DFT results

Si4GeC2Sn in Pm, No. 6, Pm ordered phase, 57% dissimilar pairs
functional: DFT (LDA)
remark: doubtful: it includes the strain energy of another functional's geometry
E_rel (reference: Pm ordering, 71% unlike pairs): 51.09 meV atom⁻¹

Ba2LaRuO6 in C2/m, No. 12
functional: DFT (LDA)
net magnetization: 0.29 Bohr magnetons per atom

1T-HfSe2 in P-3m1
functional: PBE+D3(BJ)
lowest zone-center optical phonon frequency (negative if imaginary): 98.15 1/cm

Sr2ZrTiO6 in P4/mcc, No. 124, (001) biaxial strain, ε = +2%
functional: DFT-PBEsol
remark: doubtful
electron effective mass: 0.76 m_e

RuAg in Cmmm, No. 65, under an applied pressure of 3 GPa
functional: AM05
remark: doubtful
net magnetization: 0.00 Bohr magnetons per atom

ZnSnPAs in Pmm2, No. 25, uniaxial strain ∥ [010]: -0.5%
functional: DFT-PBE
remark: without LO-TO splitting
highest phonon wavenumber at q = 0 (without LO–TO splitting): 301 1/cm

Au3CuSn2 in Immm, No. 71
functional: PET-OMAD-S (machine-learned potential)
volume: 18.8 Å³ per atom

K2Pb2PSb in P3m1
functional: rev-vdW-DF2
remark: without LO-TO splitting
highest phonon wavenumber at q = 0 (without LO–TO splitting): 232 1/cm

NiO in R-3m, No. 166
functional: PBE+U
volume: 9.5 Å³ per atom
measured: NiO (Fm-3m): volume = 9.08 Å³/atom (diffraction)

Ru3RhCo2Al6 in Cm, No. 8, (001) biaxial strain, ε = -1.2%
functional: DFT-PBEsol
volume: 12.4 Å³ per atom

La2Y2N3F3 in Pm, +1.6% uniaxial strain along [001]
functional: SevenNet-0 (machine-learned potential)
volume: 17.4 Å³ per atom

MoSeTe in P63mc, No. 186
functional: PET-OMAD-S (machine-learned potential)
remark: doubtful: it includes the strain energy of another functional's geometry
ΔEf: -0.46 eV atom⁻¹

La3Tl in Pm-3m
functional: DFT-PBE
volume: 32.8 Å³ per atom
measured: volume = 33.75 Å³/atom (diffraction)

TiO2(B)
functional: DFT (LDA)
volume: 11.5 Å³ per atom
measured: TiO2 (P42/mnm): volume = 10.41 Å³/atom (diffraction)

Sc3InAlN5 in I4mm, No. 107, (110) biaxial strain, ε = +3%
functional: DFT-PBEsol
volume: 11.5 Å³ per atom

W4Mo3N7 in P3m1
functional: DFT-r2SCAN
calculated bandgap energy: 0.00 eV